Computed values

Formula; Symmetry; System; Method; Remark; Result; observed
SiPCl; Ima2; -; GW (G₀W₀@PBE); -; computed Eg^dir 2.891 eV; -
beta-quartz GeO₂; P6₂22, No. 180; -; r2SCAN; doubtful; computed Eg^dir 3.990 eV; GeO2 (rutile, P42/mnm): band gap 4.68 eV (10 K, optical absorption)
antiperovskite Ca₃OPb; Pm3̄m, No. 221; -; r2SCAN; -; cell volume per atom 22.8 Å³/atom; volume 22.77 Å³/atom (diffraction)
AlMo₂Ti; Fm3̄m, No. 225; -; PBE; -; "density of electronic states g(E) within roughly 0.2 eV on either side of the Fermi level 1.550 states/eV per atom; mean carrier speed at the Fermi energy 2.922 10⁵ m/s"; -
InPd₂Sb; Pmn2₁, No. 31; -; MS2; -; density of electronic states g(E) within roughly 0.2 eV on either side of the Fermi level 0.269 states/eV per atom; -
TaCo3; R-3m; +4.5% uniaxial strain along [0001]; PBE; -; "density of electronic states g(E) within roughly 0.4 eV on either side of the Fermi level 1.196 states/eV per atom; ΔE vs. the undeformed cell 27.27 meV per atom; uniaxial stress (tension positive) 16.07 GPa"; -
GeSi3O8; R3m; -; HSE06; -; computed energy gap 6.64 eV; -
CoSb₆Se₂; P6̄2m, No. 189; -; PET-OMat-S (machine-learned potential); -; formation enthalpy 0.16 eV/atom; -
Co₂Ni₂Si₅Ti₃; Pmm2, No. 25; -; MACE-MPA-0 (machine-learned potential); -; cell volume per atom 14.1 Å³/atom; -
AlN₂Y; R3̄m, No. 166; -; r2SCAN; -; electron band mass 0.34 m₀; -
O₆SnSr₂Ti; I4/m, No. 87; -; RPBE; -; formation enthalpy -2.67 eV/atom; -
Sn3SO6; Cmcm; on the lattice of Pb3SO6; r2SCAN+rVV10; doubtful; harmonic mean of the directional hole effective masses 4.680 m₀; -
AlP₂Sb; R3m, No. 160; -; PBE; -; cell volume per atom 26.8 Å³/atom; -
Al₄CuRu; P4/nmm, No. 129; -; PBE; -; "lattice constant a 4.135 Å; lattice parameter c 11.64 Å; density 4.550 g/cm^3; average nearest-neighbour interatomic distance 2.521 Å; smallest first-neighbour distance of copper 2.506 Å; longest Cu–X distance (X = first-shell neighbor) 2.549 Å"; -
SSe₃SnZr; -; two-dimensional (2D) nanosheet; vdW-DF-C09; -; workfunction 5.92 eV; -
Al₂BaHfO₆; Imm2, No. 44; -; MACE-MPA-0 (machine-learned potential); without LO-TO splitting; highest-frequency Γ mode without LO–TO splitting 746 cm^-1; -
MoO₁₂W₃; I4mm, No. 107; at p = 12 GPa; RPBE; doubtful; electron band mass 0.23 m₀; -
P₂PtSn₃; P1, No. 1; biaxially strained by -1.6% in the (001) plane; PBEsol; -; "lattice constant a 5.309 Å; lattice parameter b 5.947 Å; lattice parameter c 8.997 Å; density 7.639 g/cm^3; average nearest-neighbour interatomic distance 2.480 Å; smallest first-neighbour distance of tin 2.516 Å"; -
NbSe₈W₃; P6̄m2, No. 187; biaxially strained by +1% in the (0001) plane; LDA; -; density of electronic states g(E) within roughly 0.4 eV on either side of the Fermi level 0.232 states/eV per atom; -
AlInPSb; Pm, No. 6; -; PBE; -; computed Eg^dir 0.245 eV; -
AsGa₂In₂P₃; R3m, No. 160; ε_[0001] = +1.5%, uniaxial; r2SCAN; -; average transverse strain -0.319 %; -
LiS₂Y; R3̄m, No. 166; same cell size and shape as LiScS₂; PBEsol; -; "average nearest-neighbour interatomic distance 2.560 Å; avg. NN distance at the Y site (6 neighbors) 2.641 Å"; -
CuAu-ordered InGaSb2; P-4m2; -2% biaxial strain in the (001) plane; LDA; without LO-TO splitting; highest-frequency Γ mode without LO–TO splitting 214 cm^-1; -
Al₂NbS₈Ta; C2, No. 5; biaxially strained by +1.5% in the (001) plane; PBEsol; doubtful; harmonic mean of the directional hole effective masses 1.087 m₀; -